Calculated properties

| compound | symmetry | case | theory | remark | result | lab value |
|---|---|---|---|---|---|---|
| AlIn3O6 | R3 | -1.6% biaxial strain in the (0001) plane | PBE | - | lattice parameter a 5.298 Å; c-axis lattice parameter 14.45 Å; D_calc 6.629 g/cm³; mean NN distance 2.003 Å; shortest Al–neighbor distance in the first coordination shell 1.923 Å; d_max from Al to its first coordination shell 1.995 Å | - |
| columbite TiO2 | - | +0.5% uniaxial strain along [001] | PBEsol | without LO-TO splitting | highest-frequency Γ mode without LO–TO splitting 805 cm^-1 | unstrained TiO2 (rutile, P42/mnm): highest zone-centre phonon 826 cm⁻¹ (B2g, highest Raman-active mode) |
| TaSbO5 | I4mm | - | optB86b-vdW | doubtful | harmonic mean of the directional hole effective masses 1.501 m_e | - |
| Ti2Ru2CN | I-4m2 | - | PET-OMat-S (machine-learned potential) | without LO-TO splitting | highest-frequency Γ mode without LO–TO splitting 600 cm^-1 | - |
| LiGaCl4 | C2/m | -1.5% uniaxial strain along [010] | HSE06@PBE | - | theoretical VBM–CBM gap 4.53 eV | - |
| SiGe5N8 | Pm | -1.5% uniaxial strain along [010] | PBEsol | - | lattice parameter a 7.994 Å; b-axis lattice constant 3.007 Å; c-axis lattice parameter 8.007 Å; D_calc 5.009 g/cm³; mean NN distance 1.799 Å; shortest Ge–neighbor distance in the first coordination shell 1.811 Å | - |
| Fe3Co3Zn2C2 | P4mm | -1% biaxial strain in the (001) plane | SevenNet-l3i5 (machine-learned potential) | - | volume 10.5 A^3/atom | - |
| EuCaMn4P4 | P2/m | -0.8% biaxial strain in the (001) plane | PBE | - | theoretical VBM–CBM gap 0.00 eV | - |
| Pt8Ga2Te | P4/mmm | - | SevenNet-0 (machine-learned potential) | without LO-TO splitting | highest-frequency Γ mode without LO–TO splitting 154 cm^-1 | - |
| CdZnSSe | Cm | -3% biaxial strain in the (010) plane | PBE | - | CBM effective mass 0.11 m_e | - |
| In4PAs3 | Amm2 | - | SevenNet-0 (machine-learned potential) | - | G_H 18.79 GPa; E_VRH 49.45 GPa; Poisson's ratio ν_H in the Hill approximation 0.316; Vickers hardness H_V from an empirical formula 2.837 GPa; longitudinal sound velocity v_l (polycrystalline) 3.672 km s⁻¹; transverse wave speed c_T in a polycrystalline solid 1.906 km s⁻¹ | - |
| YScAl2O6 | P21/c | at 7.5 GPa | PBEsol | - | CBM effective mass 0.47 m_e | - |
| SrCaTa2O6 | Imm2 | -1.2% biaxial strain in the (001) plane | PBEsol | - | density of states within about 0.2 eV of the Fermi energy 0.273 states/eV per atom; strain-induced change in total energy 3.285 meV per atom; half-trace of the in-plane stress tensor (compression negative) -3.249 GPa | - |
| stannite Cu2MnSnS4 | - | -0.75% biaxial strain in the (001) plane | HSEsol | - | total magnetic moment per atom 0.62 Bohr magnetons per atom | unstrained Cu2MnSnS4 (I-42m): saturation moment per atom 0.5875 μB (in a saturating field, 1.4 K, vibrating-sample magnetometry) |
| HfMo5N6 | C2/m | - | PET-OMAD-S (machine-learned potential) | - | formation enthalpy -0.77 eV atom⁻¹ | - |
| MgSnN2 | P3m1 | - | PBEsol | - | volume 14.0 A^3/atom | - |